YCrO3 in Pnma, +2% biaxial strain in the (100) plane
functional: revTPSS
remark: not the ground state
directionally averaged hole effective mass (harmonic mean): 2.667 m_e
largest on-site spin moment: 2.775 μ_B
expt.: unstrained YCrO3 (orthorhombic perovskite, Pnma): ordered moment = 3 μB (for Cr, neutron diffraction)

ordered Ba₀.₅Ca₀.₅F₂ in P4/mmm, ε_biax = +1% in the (001) plane
functional: DFT-r2SCAN
remark: doubtful
directionally averaged hole effective mass (harmonic mean): 2.593 m_e

ordered Hf₀.₅Zr₀.₅N in Pmma, ε_biax = -1.2% in the (010) plane
functional: DFT-PBE
calculated energy gap: 0.00 eV

PbCl2 in Fm-3m
functional: DFT-r2SCAN
calculated lowest direct band-gap energy E_dir: 4.449 eV
expt.: PbCl2 (orthorhombic, Pnma): band gap = 4.88 eV (298 K)

O1 S3 Tl2 Y2 in Pm
functional: DFT-r2SCAN
Tl-site bond distance averaged over the first neighbor shell: 3.113 angstrom

Nb3 Ti1 in P2/m
functional: MACE-MPA-0 (machine-learned potential)
bulk modulus: 137 GPa

CuAu-ordered CuInSe₂, at p = 1 GPa
functional: PET-MAD-S 1.6 (machine-learned potential)
wavenumber of the lowest-lying optical phonon at the Brillouin zone centre (negative if imaginary): 51.11 cm^-1

ordered W₀.₂₅Mo₀.₇₅Te₂ in P6̄m2
functional: DFT-HSE06
calculated energy gap: 1.14 eV

ordered LiTa₀.₅Nb₀.₅S₃ in R3
functional: HSE06@PBE
calculated energy gap: 2.10 eV

As1 Br1 Ni2 in P6̄m2
functional: DFT-PBEsol
calculated energy gap: 0.00 eV

ordered Mg₀.₄Cd₀.₄Hg₀.₂S in R3m
functional: DFT-PBEsol
length of lattice vector a: 4.087 angstrom
lattice parameter c: 49.81 angstrom
D_calc: 4.385 g/cm^3
mean distance to the closest neighbouring atom: 2.485 angstrom
shortest S–neighbor distance in the first coordination shell: 2.443 angstrom
longest center-to-vertex distance in the S coordination polyhedron: 2.539 angstrom

zinc blende Sn₀.₅Ge₀.₅, at p = 4 GPa
functional: DFT-PBEsol
remark: without LO-TO splitting
maximum zone-center phonon frequency (no LO-TO splitting): 248 cm^-1

Mg1 N2 Si1 in P3m1, keeping the MgGeN₂ lattice
functional: DFT-HSE06
calculated energy gap: 2.27 eV
expt.: unstrained Mg1 N2 Si1 (Pna21): band gap = 5.6 eV (X-ray emission and absorption)

Co1 Cs2 P2 in Cmcm
functional: DFT-PBE
ΔHf: -0.36 eV atom⁻¹

rock salt CsF
functional: revPBE
volume: 28.7 Å³/atom
expt.: volume = 27.11 Å³/atom (diffraction)

gamma-MgH₂ in Pbcn, ε_biax = +2% in the (001) plane
functional: DFT-HSE06
calculated lowest direct band-gap energy E_dir: 4.789 eV

HgNiCl4, sheet
functional: DFT-PBE
ionization potential (IP): 6.91 eV

Mo1 S1 Te1 in R3m
functional: optB88-vdW
wavenumber of the lowest-lying optical phonon at the Brillouin zone centre (negative if imaginary): 154.5 cm^-1

Ba2AlVS6 in P4/mmm
functional: DFT-PBE
net magnetization: 0.03 μ_B/atom

Co1 Fe1 Ni1 Pd1 in Pmmm, ε_biax = +3% in the (100) plane
functional: DFT-PBE
net magnetization: 1.39 μ_B/atom
expt.: unstrained Fe0.25Co0.25Ni0.25Pd0.25 (alloy, Fm-3m): saturation moment per atom = 1.478 μB (magnetization isotherm at 50 K)

L12 Ni3Mn in Pm-3m, +0.5% biaxial strain in the (111) plane
functional: DFT-PBE
density of states N(E) averaged over approximately EF ± 0.2 eV: 1.038 states/eV per atom
spin polarization near EF: 9.61 %
largest on-site spin moment: 3.051 μ_B
expt.: unstrained Ni3Mn (Pm-3m): ordered moment = 3.2 μB (for Mn, ordered alloy)

CuGaI4 in I-4, +1.5% biaxial strain in the (001) plane
functional: DFT-PBEsol
directionally averaged hole effective mass (harmonic mean): 0.783 m_e
total energy per atom referenced to zero strain: 0.316 meV per atom
half-trace of the in-plane stress tensor (compression negative): 0.112 GPa

Nb3 S8 V3 in Pm
functional: MACE-MPA-0 (machine-learned potential)
bulk modulus: 71 GPa

Au1 Ba4 Mn1 O6 in Cmcm
functional: PBE+U
ΔHf: -2.39 eV atom⁻¹

Al3 As2 P1 in P3m1
functional: DFT-PBE
wavenumber of the lowest-lying optical phonon at the Brillouin zone centre (negative if imaginary): 68.39 cm^-1
average high-frequency dielectric constant: 9.035
direction-averaged n(0): 3.006
double refraction (ne − no): -0.003

Mg1 O6 Sn1 Zn4 in P3m1
functional: DFT-PBE
ΔHf: -1.53 eV atom⁻¹

Al2 Se4 Sr1 in Cccm, keeping the SrGa₂Se₄ lattice
functional: DFT-PBEsol
effective mass of electrons: 0.21 m_e

ordered GaTe₀.₅Se₀.₅ in P6̄m2, P6̄m2 atomic arrangement with 5% mixed pairs
functional: DFT (LDA)
remark: doubtful: it includes the strain energy of another functional's geometry
energy per atom referenced to the P6̄m2-ordered phase with 30% unlike pairs: -0.199 meV per atom

rutile VO₂ in P4₂/mnm, +2% [001] uniaxial strain
functional: DFT (LDA)
calculated energy gap: 0.00 eV
expt.: unstrained VO2 (P21/c): band gap = 0.6 eV (298 K)

NbN in P-62m
functional: DFT-r2SCAN
ΔHf: -1.34 eV atom⁻¹
expt.: NbN (phase not stated): formation enthalpy = -59 kcal/mol (298 K)

O1 Zn1 in P6₃/mmc
functional: vdW-DF-cx
total energy per atom referenced to the zinc-blende (B3) structure: 331.6 meV per atom

In3AlO6 in Cm
functional: DFT-PBEsol
In-site bond distance averaged over the first neighbor shell: 2.125 angstrom